First-principles data

We ran DFT-r2SCAN on Pb substituting for Ge in SrGeP2O8 (C2/m) (1 in 4) and found that its calculated widest gap near the Fermi level is 3.208 eV and its calculated gap between filled and empty levels is 3.208 eV.
We ran HISS on neutral interstitial H (H<sub>i</sub>) in Na<sub>2</sub>NiPbO<sub>4</sub> (No. 10) (supercell size: 32 atoms) and found that its calculated widest gap near the Fermi level is 1.545 eV, its calculated gap between filled and empty levels is 0.648 eV, its net spin moment of the cell is 9 μB and its largest spin moment on one atom is 1.772 μB.
When In<sub>7</sub>P<sub>5</sub>Sb<sub>2</sub> (No. 1) is calculated with DFT-HSE06, the calculated widest gap near the Fermi level is 0.607 eV and the calculated gap between filled and empty levels is 0.607 eV.
When a Pb dopant on a Cu site (Pb<sub>Cu</sub>) in BaScCuSe<sub>3</sub> (No. 63) (doped with 16.7% lead) is calculated with DFT-r2SCAN, the calculated widest gap near the Fermi level is 0.913 eV and the calculated gap between filled and empty levels is 0.000 eV.
We ran DFT-r2SCAN on LaBiAl<sub>2</sub>O<sub>6</sub> (No. 155) and found that its calculated widest gap near the Fermi level is 3.216 eV and its calculated gap between filled and empty levels is 3.216 eV.
We ran DFT-HSE06 on an Al dopant on a Zn site (Al<sub>Zn</sub>) in ZnGeSn<sub>2</sub>O<sub>6</sub> (No. 146) (1 out of 4) (remark: doubtful: the cells may differ in a second way, such as a distortion that only some of them made, so their differences needn't come from the stated change) and found that its calculated widest gap near the Fermi level is 1.463 eV.
We ran HISS on a neutral Cl-site vacancy (V<sub>Cl</sub>) (site 4 of 5) in Li<sub>4</sub>CuCl<sub>5</sub> (No. 160) (supercell size: 40 atoms) (remark: doubtful) and found that its calculated widest gap near the Fermi level is 2.070 eV.
We ran DFT (LDA) on Na<sub>2</sub>ScCrO<sub>4</sub> (No. 10) and found that its calculated widest gap near the Fermi level is 1.181 eV and its calculated gap between filled and empty levels is 1.181 eV.
When SeS (P212121) is calculated with DD-r²SCANH, the calculated widest gap near the Fermi level is 2.409 eV and the calculated gap between filled and empty levels is 2.409 eV.
When Cr substituting for Ni in Ni2VPO7 (Cm) (1 in 6) is calculated with DD-r²SCANH, the calculated widest gap near the Fermi level is 2.268 eV, the calculated gap between filled and empty levels is 2.268 eV, the net spin moment of the cell is 14 μB and the largest spin moment on one atom is 2.555 μB.
We ran OFR2 on a neutral O vacancy (site 3 of 4) in ZnTiNb2O8 (P2) (24-atom cell) and found that its calculated widest gap near the Fermi level is 1.944 eV and its calculated gap between filled and empty levels is 0.526 eV.
When RbMg<sub>4</sub>Sb<sub>3</sub> (No. 123) is calculated with vdW-DF3-opt2, the calculated widest gap near the Fermi level is 0.815 eV and the calculated gap between filled and empty levels is 0.815 eV.
We ran DFT-HSE06 on an In dopant on a S site (In<sub>S</sub>) (site 1 of 3) in hafnium trisulfide (No. 11) (doped with 4.17% indium) and found that its calculated widest gap near the Fermi level is 0.251 eV, its calculated gap between filled and empty levels is 0.000 eV and its largest spin moment on one atom is 0.078 μB. In experiments on undoped HfS3 (ZrSe3 type, P21/m), the optical gap is 2.8 eV (optical absorption).
We ran r²SCANh on K2NiF4-type potassium tetrafluorozincate and found that its calculated widest gap near the Fermi level is 6.275 eV and its calculated gap between filled and empty levels is 6.275 eV.
When chalcopyrite copper aluminum disulfide (No. 122) is calculated with DD-r²SCANH, the calculated widest gap near the Fermi level is 3.536 eV and the calculated gap between filled and empty levels is 3.536 eV. Measurements on CuAlS2 (I-42d) find a band gap of 3.5 eV (optical absorption and thermoreflectance).
We ran GW (G0W0@PBE) on MgCdZnSe<sub>3</sub> (No. 8) and found that its calculated widest gap near the Fermi level is 2.148 eV and its calculated gap between filled and empty levels is 2.148 eV.